Computed values

TiZr2S3Se3 (R3), -0.5% strain applied along the [11-20] axis; r2SCAN+D3(BJ); cell volume per atom 22.8 A^3/atom
Hg4ZnSe2Te3 (R3m); GAM; cell volume per atom 35.2 A^3/atom
intermetallic Sr2Rh2Pd (Immm); PBEsol; cell volume per atom 22.1 A^3/atom
ullmannite-type BiIrS; r2SCAN; cell volume per atom 19.7 A^3/atom
ScNi2B2C (I4/mmm); r2SCAN; cell volume per atom 10.0 A^3/atom
SnAg2BaSe3Te (P1), (001) plane strained biaxially by -3%; r2SCAN; cell volume per atom 29.0 A^3/atom
CdZn3Te4 (I-42m); PET-OMAD-S+D3(BJ) (machine-learned potential); cell volume per atom 28.4 A^3/atom
tantalum tin telluride Ta2Sn3Te10 (P-3m1); rev-vdW-DF2; cell volume per atom 29.9 A^3/atom
zirconium tantalum silicide Zr5TaSi4 (P4/m); r2SCAN; cell volume per atom 18.2 A^3/atom
intermetallic BaCa2Sn (Cmcm); AM05; cell volume per atom 38.5 A^3/atom
MoZr3CN3 (P4/mmm); PBEsol; cell volume per atom 11.5 A^3/atom
barium platinum copper antimonide Ba2PtCuSb2 (P-6m2), (0001) plane strained biaxially by +1.5%; r2SCAN; cell volume per atom 30.2 A^3/atom
intermetallic Cr6NiPt (Pm-3); PET-OMat-S (machine-learned potential); cell volume per atom 12.1 A^3/atom
BaSrZr2O6 (R3m); BEEF-vdW; cell volume per atom 15.0 A^3/atom
intermetallic Ti2Fe3Co2 (Cm); PBEsol (remark: doubtful); cell volume per atom 11.9 A^3/atom
TaW2AlC2 (P63/mmc); PET-OMat-S (machine-learned potential); cell volume per atom 12.7 A^3/atom
potassium zirconium tantalum nitride K2ZrTaN6 (Fm-3m); MACE-MPA-0 (machine-learned potential); cell volume per atom 15.9 A^3/atom
intermetallic CrGa (P4/nmm); SCAN+rVV10; cell volume per atom 12.7 A^3/atom [observed: CrGa (R-3m): volume 13.78 Å³/atom (diffraction)]
S (sulfur) (R-3m); r2SCAN+D3(BJ); cell volume per atom 21.4 A^3/atom [observed: S (Fddd): volume 25.78 Å³/atom (diffraction)]
intermetallic NiCuSn (Imma), P = 4.5 GPa; HISS; cell volume per atom 13.9 A^3/atom
intermetallic CaMg5InGa (C2/c); PBEsol (remark: doubtful: the k-mesh, or the interpolation on it, may be too coarse); cell volume per atom 23.3 A^3/atom
Hg7Se6Te (R3m); MACE-MPA-0+D3(BJ) (machine-learned potential); cell volume per atom 30.5 A^3/atom
Sc2SbTe (Pmmn); HSEsol; cell volume per atom 25.0 A^3/atom
magnesium hafnium tin oxide Mg2Hf2SnO8 (C2/m); PBEsol; cell volume per atom 12.6 A^3/atom